Q: What does PBE give for SnGeSiS6 (Cc) (-2% (001) biaxial strain)?
A: The me* is 0.54 m0.

In the lab, unstrained AgNO2 (Imm2) shows a volume of 14.10 Å³/atom (diffraction).
Task: estimate the rev-vdW-DF2 result for AgNO2 (Imm2) (-1.2% uniaxial strain along [100]).
Answer: cell volume per atom 13.3 Å^3/atom